Calculated properties

1. ScBa2Cu3O7 [Pmmm, No. 47], pressure: 8 GPa: r2SCAN meta-GGA density of states within about 0.4 eV of the Fermi level 0.209 states/eV per atom
2. NbSiC2 [P3m1]: DFT (PBE) density of states within about 0.4 eV of the Fermi level 0.292 states/eV per atom, shear modulus (Hill average) 78.24 GPa, Young's modulus (Hill average) 207.2 GPa, elastic constant C11 343.6 GPa, elastic constant C12 99.06 GPa, elastic constant C13 123.4 GPa
3. Ti3MoS8 [P-6m2], +2.4% uniaxial strain along [11-20]: PBE+D3(BJ) (remark: doubtful) density of states within about 0.4 eV of the Fermi level 0.277 states/eV per atom
4. Fe4Ta2O9 [P-3c1, No. 165]: DFT (PBE) density of states within about 0.4 eV of the Fermi level 0.533 states/eV per atom, spin polarisation near the Fermi level -99.85 %, largest spin moment on one atom 3.600 μB
5. YSc2N3 [P-3m1, No. 164]: DFT (PBE) density of states within about 0.4 eV of the Fermi level 0.037 states/eV per atom
6. Hf3Ti4N7 [C2/m, No. 12]: DFT (PBEsol) density of states within about 0.4 eV of the Fermi level 0.396 states/eV per atom
7. Sn4PtSe10 [P-3m1, No. 164], +3% uniaxial deformation along [11-20]: rev-vdW-DF2 density of states within about 0.4 eV of the Fermi level 0.189 states/eV per atom, energy relative to the unstrained cell 5.568 meV/atom, uniaxial stress, positive in tension 2.352 GPa
8. PtSSe [P3m1, No. 156]: PBE+D3(BJ) density of states within about 0.4 eV of the Fermi level 0.210 states/eV per atom
9. ordered SnSSe0.75Te0.25 [Pm, No. 6], lattice parameters set to W4S4Se3Te values: rev-vdW-DF2 density of states within about 0.4 eV of the Fermi level 0.452 states/eV per atom
10. YMn6Sn6 [P6/mmm, No. 191], +2.4% uniaxial deformation along [0001]: PW91 density of states within about 0.4 eV of the Fermi level 0.612 states/eV per atom, spin polarisation near the Fermi level -19.10 %, largest spin moment on one atom 2.394 μB; vs observed: unstrained YMn6Sn6 (P6/mmm): ordered moment 2.25 μB (for Mn, 2 K, neutron diffraction)
11. ordered Ta0.5Nb0.5InSe2 [P-6m2, No. 187], pressure: 1.5 GPa: DFT (PBE) density of states within about 0.4 eV of the Fermi level 0.363 states/eV per atom
12. TaSiC2 [P63mc]: LAK density of states within about 0.4 eV of the Fermi level 0.296 states/eV per atom
13. WVS4 [P-3m1, No. 164]: optB86b-vdW density of states within about 0.4 eV of the Fermi level 0.302 states/eV per atom, spin polarisation near the Fermi level -14.51 %, largest spin moment on one atom 0.648 μB
14. WSiC2 [P3m1], P3m1 order with 25% unlike pairs: DFT (PBE) density of states within about 0.4 eV of the Fermi level 0.338 states/eV per atom
15. Cd5Ge3H [I4/mcm, No. 140]: PBE+D3(BJ) density of states within about 0.4 eV of the Fermi level 0.321 states/eV per atom
16. ordered Cd1.5Mg0.5SnSe3 [P4mm, No. 99]: vdW-DF-cx (remark: doubtful: the average over energy may be far from the value at the Fermi level itself, and can even change the other way) density of states within about 0.4 eV of the Fermi level 0.196 states/eV per atom
17. ordered VSe0.5Te1.5 [P-3m1, No. 164], lattice parameters set to W2SeTe3 values: PBE+D3(BJ) density of states within about 0.4 eV of the Fermi level 0.605 states/eV per atom, spin polarisation near the Fermi level -21.44 %, largest spin moment on one atom 0.784 μB
18. VTa2NbS8 [Pmmm], -3% biaxial strain in the (001) plane: RPBE density of states within about 0.4 eV of the Fermi level 0.530 states/eV per atom, spin polarisation near the Fermi level 12.66 %, largest spin moment on one atom 0.773 μB
19. ordered TiNiGe0.5Si0.5 [P21/m, No. 11], biaxial ε_∥ = +1%, (010) plane: SCAN (remark: doubtful: the average over energy may be far from the value at the Fermi level itself, and can even change the other way) density of states within about 0.4 eV of the Fermi level 0.485 states/eV per atom
20. NiAs-type CrSb [P63/mmc], spins alternating (0001) planes: DFT (PBEsol) density of states within about 0.4 eV of the Fermi level 0.418 states/eV per atom, largest spin moment on one atom 2.759 μB; vs observed: CrSb (B8_1 (NiAs type), P63/mmc): ordered moment 2.7 μB (for Cr, given as 2S, below Neel point, neutron diffraction)
21. Ta6C5 [C2/m, No. 12]: WC density of states within about 0.4 eV of the Fermi level 0.315 states/eV per atom
22. ordered SnW0.5Mo0.5S4 [Pmm2, No. 25], ε_biax = -4.5% in the (100) plane, all other strains zero: r²SCAN+rVV10 density of states within about 0.4 eV of the Fermi level 0.301 states/eV per atom
23. NbTiSi4 [C2/m, No. 12], biaxial ε_∥ = +0.75%, (001) plane: WC density of states within about 0.4 eV of the Fermi level 0.415 states/eV per atom
24. WRuIr2O8 [Cmmm, No. 65], biaxial ε_∥ = -1%, (010) plane: r2SCAN meta-GGA density of states within about 0.4 eV of the Fermi level 0.322 states/eV per atom